1. LaOs2Al2B (space group P4/mmm): SCAN (remark: doubtful: it includes the strain energy of another functional's geometry) formation enthalpy -0.6 eV/atom
2. Ga3AlP2As2 (space group Cm): PBEsol maximum zone-centre vibrational frequency of the computational cell 426.8 cm⁻¹
3. VMn2O4 (space group C2/m), using the Zn2VO4 cell parameters: PBEsol net magnetization 1.6 μB/atom
4. Al3PtPd2 (space group P4/mmm): PBEsol formation enthalpy -0.9 eV/atom
5. A15 SnZr3: PET-OMAD-S (machine-learned potential) formation enthalpy -0.4 eV/atom
6. ordered GaTe0.125Se0.875 (space group P3m1), +0.75% axial strain in the [11-20] direction: r²SCAN+D3(BJ) mean transverse strain ε_trans -0.169 %
7. Ga3InP2Sb2 (space group P-4m2), biaxial ε∥ = -3%, (001) plane: PET-MAD-S 1.6 (machine-learned potential) E_strain 13.67 meV atom⁻¹, mean in-plane stress (negative in compression) -2.929 GPa
8. Pd8CuCo (space group Cmmm): SOGGA electronic DOS in a window of about ±0.2 eV centered on the Fermi energy 1.609 states/eV per atom, spin polarization P close to the Fermi level -42.82 %, maximum site-projected spin moment 2.138 Bohr magnetons
9. GaIn3Se2S2 (space group Cm): B1WC calculated energy gap 2.1 eV
10. hafnium oxide (space group Pca21), biaxial ε∥ = -3%, (001) plane: PBEsol V/N 11 Å3/atom; vs measured: unstrained HfO2 (P21/c): volume 11.53 Å³/atom (diffraction)
11. Rb2Au2SeS3 (space group Amm2): r²SCAN+rVV10 (remark: doubtful: it includes the strain energy of another functional's geometry) ΔH_mix relative to RbAuS2 (P4/mbm) and RbAuSe2 (P4/mbm) 4.075 meV atom⁻¹
12. CuMoV2 (space group Fm-3m): HSE06 (remark: doubtful) ⟨vF⟩ 2.795 10⁵ m/s
13. Al2In2P3Sb (space group Pmm2): rSCAN (remark: doubtful: it includes the strain energy of another functional's geometry) ΔH_mix relative to In4P3Sb (Pmm2) and Al4P3Sb (Pmm2) 16.58 meV atom⁻¹
14. ordered Mg0.2Zn0.8S (space group I-4): PET-OMAD-S (machine-learned potential) (remark: without LO-TO splitting) highest phonon wavenumber at q = 0 (without LO–TO splitting) 358 cm⁻¹
15. NbNi (space group P21/m): PBEsol electronic DOS in a window of about ±0.2 eV centered on the Fermi energy 1.078 states/eV per atom, ⟨vF⟩ 3.127 10⁵ m/s, Hill shear modulus 71.25 GPa, isotropic Young's modulus in the Voigt–Reuss–Hill (VRH) scheme 192.0 GPa, free-carrier plasma energy averaged over all directions 5.270 eV, orientationally averaged ρλ figure of merit 7.082 10⁻¹⁶ Ω m²; vs measured: NbNi (amorphous): Young's modulus 130 GPa
16. CuS (space group P63mc): PBEsol (remark: without LO-TO splitting) highest phonon wavenumber at q = 0 (without LO–TO splitting) 333 cm⁻¹; vs measured: CuS (hexagonal covellite, P63/mmc): highest zone-centre phonon 471 cm⁻¹ (film, Raman spectroscopy)
17. potassium bifluoride (space group R-3m): r2SCAN low-frequency dielectric constant 5
18. RuNb3 (space group Fm-3m), at a pressure of 15 GPa: AM05 (remark: without LO-TO splitting) highest phonon wavenumber at q = 0 (without LO–TO splitting) 262 cm⁻¹
19. Zn3Pd3ZrMg5 (space group Imm2): r2SCAN calculated energy gap 0.0 eV
20. LiCeGe (space group P63/mmc): rev-vdW-DF2 V/N 21 Å3/atom
21. Te4Sb3AsBr4 (space group Cm): r²SCAN+D3(BJ) Hill shear modulus 9.68 GPa, isotropic Young's modulus in the Voigt–Reuss–Hill (VRH) scheme 24.76 GPa, isotropic Poisson ratio (VRH) 0.279
22. BeSrBaAs2 (space group Cmc21): HSE06 formation enthalpy -1.0 eV/atom
23. Pt3SrP (space group P4mm): PBEsol single-crystal elastic constant C33 253.7 GPa, single-crystal elastic constant C44 67.92 GPa, free-carrier plasma energy averaged over all directions 4.675 eV, basal-plane Drude plasma energy ħω_p 4.130 eV, unscreened plasma frequency along c 5.608 eV, orientationally averaged ρλ figure of merit 12.30 10⁻¹⁶ Ω m²
24. B4PAsSb2 (space group Pmm2), at a pressure of 2 GPa: HSE06 calculated energy gap 0.8 eV
25. AlFe2Zr2 (space group Immm), -3% axial strain in the [100] direction: revTPSS calculated energy gap 0.0 eV
26. dinickel germanide (space group P63/mmc), biaxial ε∥ = +1%, (11-20) plane: LDA (remark: without LO-TO splitting) highest phonon wavenumber at q = 0 (without LO–TO splitting) 313 cm⁻¹
27. Zn2SrCl4F2 (space group C2/m): PBEsol (remark: doubtful: the cell and its end members may not have kept one structure) ΔH_mix relative to SrZn2F6 (C2/m) and SrZn2Cl6 (C2/m) 49.92 meV atom⁻¹
28. PtCa4 (space group P2/m): GAM formation enthalpy -0.2 eV/atom
29. cubic aluminum antimonide, biaxial ε∥ = -1.5%, (110) plane: r2SCAN E_strain 4.905 meV atom⁻¹, mean in-plane stress (negative in compression) -1.797 GPa
30. Al2In3SbTe6 (space group C2/m): r2SCAN bulk modulus B0 34 GPa
31. A15 Cr3Ge: PBEsol (remark: without LO-TO splitting) highest phonon wavenumber at q = 0 (without LO–TO splitting) 330 cm⁻¹
32. Zn4HgCdTe6 (space group P3m1): r2SCAN (remark: without LO-TO splitting) highest phonon wavenumber at q = 0 (without LO–TO splitting) 193 cm⁻¹